DFT results

[GGA-PBEsol] monoclinic Zn5S3Te2 [C2, no. 5]: E_form = -0.62 eV atom⁻¹
[WC] orthorhombic Sr2AgAuAsPO8 [Amm2, no. 38]: directional harmonic mean hole mass ⟨1/m_h*⟩⁻¹ = 1.554 m0, energy of mixing ΔE_mix (reference states: Sr2Ag2AsPO8 and Sr2Au2AsPO8, both in space group Amm2) = 3.099 meV per atom
[HISS] monoclinic In5Sb3As2 [C2, no. 5]: computed band gap = 0.66 eV; vs experiment: InAs0.4Sb0.6 (alloy, F-43m): optical gap = 0.1 eV (298 K, approximate composition of gap minimum; may be raised by Moss-Burstein shift, optical absorption)
[rVV10] orthorhombic ZnPb3O4 [Pmm2, no. 25]: average volume per atom = 19.3 Å³/atom
[r2SCAN+D4] CuSeO3 [P-1], at 8 GPa (remark: not the ground state): maximum atom-resolved spin moment = 0.668 μB; vs experiment: CuSeO3 (monoclinic, P21/c) at ambient pressure: ordered moment = 0.46 μB (for Cu, 1.5 K, neutron diffraction)
[HSE] tetragonal Rh4Ga3Ge [P4/mmm, no. 123]: near-Fermi-level density of states (DOS, window half-width ≈ 0.2 eV) = 0.224 states/eV per atom
[PET-OMat-S (machine-learned potential)] tetragonal Zr2TaIn [P4/mmm, no. 123]: lowest optical-branch frequency at the BZ center (negative for an imaginary mode) = 111.0 cm-1
[r²SCAN] hexagonal Sn3Cu2In [P-6m2, no. 187]: near-Fermi-level density of states (DOS, window half-width ≈ 0.2 eV) = 0.397 states/eV per atom, direction-averaged Drude plasma frequency = 8.096 eV, intraband plasma energy for polarisation parallel to the basal plane = 8.401 eV, Drude plasma frequency for light polarized along c = 7.448 eV, directionally averaged resistivity–mean free path product = 9.047 10⁻¹⁶ Ω m², ρ_0λ within the basal plane = 8.714 10⁻¹⁶ Ω m²